ordered Sn0.5Si0.5O2 (F-43m) was studied in PBE (remark: doubtful), where its mean atomic volume equals 22.9 Å³/atom.
YbZn2Sb2 (P-3m1) was studied in PBEsol, where its mean atomic volume equals 24.3 Å³/atom.
Within LDA, GeSb2Se4 (I-4m2) is found to have a mean atomic volume of 24.7 Å³/atom.
GaIn5N6 (P-6m2) was studied in PBEsol, where its mean atomic volume equals 14.2 Å³/atom.
L10 titanium aluminide was studied in CHGNet 0.3.0 (machine-learned potential), where its mean atomic volume equals 16.3 Å³/atom.
Within PBEsol, ordered MgS0.5Se0.5 (P-4m2) (uniaxial [110] strain of +0.5%) is found to have a mean atomic volume of 24.3 Å³/atom.
Ta2TiMoO8 (Imm2) was studied in PBE, where its mean atomic volume equals 11.7 Å³/atom.
Ga2AlN3 (Cc) was studied in PBE, where its mean atomic volume equals 11.4 Å³/atom.
Experiment gives SiC (27-layer polytype, R3m) a volume of 10.34 Å³/atom (diffraction). silicon carbide (P63/mmc) was studied in PBE+D3(BJ), where its mean atomic volume equals 15.9 Å³/atom.
Within revPBE+D3, AlB3N4 (Imm2) (at 3 GPa) is found to have a mean atomic volume of 9.0 Å³/atom.
Within PBE, MoOs2Al (Fm-3m) is found to have a mean atomic volume of 14.4 Å³/atom.
ZrNb2MoN4 (P-3m1) was studied in PBEsol, where its mean atomic volume equals 10.8 Å³/atom.
Al2Ga2P3As (Pm) (uniaxial [100] strain of +0.8%) was studied in LDA, where its mean atomic volume equals 20.7 Å³/atom.
Within r2SCAN, rock-salt BaO (Fm-3m) is found to have a mean atomic volume of 21.3 Å³/atom.
SnPbGeSi3N8 (Pm) was studied in PET-MAD-S 1.6 (machine-learned potential), where its mean atomic volume equals 12.6 Å³/atom.
PbBi2Te4 (I-4m2) was studied in PET-OMat-S (machine-learned potential), where its mean atomic volume equals 37.2 Å³/atom.